Computed values

According to AM05, Heusler Ni2HfAl in Fm-3m has a lattice constant a of 6.018 Å. In experiments on it, a = 6.08 Å.
According to rev-vdW-DF2, intermetallic Co2VGa in No. 225 has a volume of 11.7 Å³ per atom. Measurements on it find a volume of 12.08 Å³/atom (diffraction).
At the GGA-PBE level, potassium blue bronze (K3Mo10O30) shows a volume of 15.1 Å³ per atom. In experiments on it, the volume is 14.08 Å³/atom (diffraction).
At the SCAN level, Au in Fm-3m shows a volume of 17.1 Å³ per atom. In the lab, Au (Fm-3m) shows a volume of 16.96 Å³/atom (diffraction).
At the r2SCAN0 level, reedmergnerite (NaSi3BO8) shows a volume of 11.2 Å³ per atom. Experimentally, it has a volume of 11.30 Å³/atom (diffraction).
According to LDA, BaCuB2O5 in C2 has an electronic permittivity of 4.46.
At the r2SCAN0 level, intermetallic ZrAu2 in No. 139 shows a net moment of 0.02 μB per atom.
At the r2SCAN+rVV10 level, the gallium chloride GaCl3 in No. 12 shows an energy of formation of -1.36 eV per atom. As measured, GaCl3 (C2/m) has a formation enthalpy of -1.36 eV/atom (298 K, thermochemical tables).
At the r2SCAN, harmonic level, cubic SrTiO3 (remark: without LO-TO splitting) shows a top optical phonon of 536 cm⁻¹. As measured, it has a highest zone-centre phonon of 546.1 cm⁻¹ (cubic perovskite, single crystal, 300 K, FTIR reflectivity).
According to r2SCAN, Reuss's bound at 300 K, CaCu5-type LaNi5 in P6/mmm has a bulk modulus of 139 GPa. Experiment gives it a bulk modulus of 137.4 GPa (ultrasound).
At the PET-OMat (a learned potential that was trained on PBE), at its own relaxed structure and not DFT's level, Mg2Pb in Fm-3m shows an energy of formation of -0.04 eV per atom. In experiments on it, the formation enthalpy is -12.5 kcal/mol, or -0.181 eV/atom (298 K).
According to HSEsol, monoclinic GaTe in No. 12 (remark: without LO-TO splitting) has a top optical phonon of 290 cm⁻¹. As measured, GaTe (C2/m) has a highest zone-centre phonon of 283 cm⁻¹ (monoclinic layered, single crystal, 300 K, micro-Raman).
According to r2SCAN+D3, Ca4LaO(BO3)3 in Cm has a bulk modulus of 105 GPa.
According to HSEsol, double perovskite La2MgTiO6 has a lattice constant a of 5.501 Å, a lattice constant b of 5.536 Å, a lattice constant c of 9.524 Å and a cell angle β of 125.20 degrees. Measurements on it find a = 5.564 Å (powder XRD, on the paper's own axes).
According to r2SCAN+D4, orthorhombic ErFeO3 (remark: 4f moments left out) has a spin moment of Fe of 3.79 μB. In the lab, it shows an ordered moment of 4.6 μB (orthorhombic perovskite, for Fe, neutron diffraction).
At the r2SCAN+D4 level, Pt2Al3 in P-3m1 shows a volume of 15.8 Å³ per atom.
At the r2SCAN0 level, alpha-LiAlSi2O6 shows a volume of 9.6 Å³ per atom. When LiAlSi2O6 (C2/c) is measured, the volume is 9.71 Å³/atom (293 K, diffraction).
At the rev-vdW-DF2 level, berndtite (SnS2) in No. 164 shows an isotropic shear modulus of 21.2 GPa, an isotropic Young's modulus of 52.6 GPa, an isotropic Poisson's ratio of 0.242, an elastic constant C11 of 121 GPa, an elastic constant C12 of 31.9 GPa and an elastic constant C13 of 13.2 GPa.
According to optB88-vdW, LiSn2As2 in R-3m has a lattice constant a of 4.043 Å and a lattice constant c of 25.561 Å.
At the HSE06 level, the lutetium silicide LuSi in No. 63 shows a volume of 20.1 Å³ per atom.
At the RPBE level, intermetallic GdIn3 in No. 221 shows an energy of formation of -0.41 eV per atom.
According to LAK, orthorhombic I has a lattice constant a of 7.601 Å, a lattice constant b of 4.887 Å and a lattice constant c of 9.941 Å. Experimentally, it has a = 4.79 Å (oC8, on the paper's own axes).
At the OFR2 level, Cu3PS4 in Pmn21 shows a calculated least direct gap of 1.12 eV.
According to AM05, matlockite-type PbBrF has a volume of 22.5 Å³ per atom. When PbBrF (P4/nmm) is measured, the volume is 22.10 Å³/atom (diffraction).
According to GGA-PBEsol, rock-salt RbH in Fm-3m has an energy of formation of -0.18 eV per atom. In experiments on RbH (Fm-3m), the formation enthalpy is -52.3 kJ/mol (powder, tabulated standard enthalpy of formation).
At the r²SCAN level, CdCr2Se4 spinel shows a net moment of 0.86 μB per atom. In experiments on it, the saturation moment per atom is 0.771 μB (spinel, 4 K).
According to GGA-PBE, Cu2CdSiS4 in No. 31 has a volume of 19.6 Å³ per atom. Experiment gives it a volume of 19.24 Å³/atom (diffraction).
According to HSEsol, wurtzite InN in No. 186 (remark: of the electrons alone, at long wavelengths) has a refractive index of 2.67 and a birefringence of 0.0348. In the lab, InN (P63mc) shows a refractive index of 3.05 (in the vicinity of the band gap).
According to revPBE+D3, the potassium silver indium selenide K2AgIn3Se6 in No. 15 has a lattice constant a of 11.600 Å, a lattice constant b of 11.602 Å, a lattice constant c of 21.412 Å and a cell angle β of 98.19 degrees.
According to r2SCAN+rVV10, NaB3O5 in P21/c has a lattice constant a of 8.770 Å, a lattice constant b of 11.083 Å, a lattice constant c of 12.025 Å and a cell angle β of 89.79 degrees.
According to PBE0, half-Heusler MnNiSb in No. 216 has an energy of formation of -0.45 eV per atom.
According to optB86b-vdW, Reuss's bound, as under hydrostatic pressure, α-SnSe has a bulk modulus of 31 GPa. Experiment gives SnSe (Pnma) a bulk modulus of 39.8 GPa (GeS-type orthorhombic (Phase I), powder, 300 K, EOS fit to synchrotron XRD P-V data).